DFT results

hafnium(IV) telluride (space group P-3m1) (4 GPa) was studied in PBE+D3(BJ), where its volume per atom equals 26.0 Å³/atom.
Within PET-OMat-S (machine-learned potential), GaAl2PAs2 (space group Cm) is found to have a frequency of the lowest Γ-point optical mode (negative values denote imaginary frequencies) of 85.14 1/cm.
Within LAK, K2ThF6 (space group P-62m) is found to have a ΔE_f of -4.02 eV per atom.
Within GGA-PBE, manganese(III) orthophosphate (space group Cmcm) ((001)-plane biaxial strain: +2%) is found to have a net spin moment of 0.67 μB per atom.
Within GGA-PBE, phosphorus(III) oxide (space group P-3m1) (3 GPa) is found to have a N(E) within ~0.2 eV of E_F of 0.132 states/eV per atom.
InAlP2 (space group P-4m2) (+0.5% uniaxial strain along [110]) was studied in PET-OMAD-S+D3(BJ) (machine-learned potential), where its frequency of the lowest Γ-point optical mode (negative values denote imaginary frequencies) equals 84.07 1/cm.
Within rVV10, GaB3N2Sb2 (space group Pmm2) is found to have a N(E) within ~0.2 eV of E_F of 0.117 states/eV per atom.
In experiments on GaAs (P63mc), the highest zone-centre phonon is 267 cm⁻¹ (nanostructure, Raman scattering at room temperature). Within GFN1-xTB (tight binding), WZ gallium monoarsenide (remark: without LO-TO splitting) is found to have a highest-frequency Γ mode without LO–TO splitting of 216 1/cm.
Fe3O2F4 (space group Pmn21) was studied in RPBE (remark: not the ground state), where its largest atomic spin magnetic moment equals 4.034 Bohr magnetons.
Within GGA-PBE, AsAl2BN4 (space group Pm) is found to have a reciprocal of the direction-averaged inverse hole effective mass of 1.303 m_0.
Within GGA-PBEsol, CeBi2FeO6 (space group R3) (at 20 GPa) is found to have a lattice parameter along the a axis of 5.795 Å, a lattice constant c of 12.14 Å, a volumetric mass density of 10.02 g cm⁻³, an average nearest-neighbor distance of 2.003 Å and an avg. NN distance at the Ce site (6 neighbors) of 2.202 Å.
Within GGA-PBEsol, spinel nickel cobalt oxide (space group Fd-3m) is found to have a N(E) within ~0.4 eV of E_F of 0.601 states/eV per atom, a spin polarisation in the vicinity of the Fermi level of -58.91 % and a largest atomic spin magnetic moment of 1.176 Bohr magnetons.
Within SevenNet-l3i5 (machine-learned potential), RbKZn2F6 (space group P4/mmm) is found to have a ΔE_f of -2.59 eV per atom.
Within GGA-PBEsol, CsCu2Br3 (space group Cmcm) (uniaxially strained by +1% along [010], zero transverse strain) is found to have a reciprocal of the direction-averaged inverse hole effective mass of 1.644 m_0, a strain energy of 0.079 meV per atom and a uniaxial stress σ (positive in tension) of 0.139 GPa.
Within GGA-PBEsol, ordered Sn0.75Si0.25O2 (space group R-3) is found to have a volume per atom of 10.1 Å³/atom.
Within MS2, TaV2MoO6 (space group R3) (remark: doubtful) is found to have a net spin moment of 0.30 μB per atom.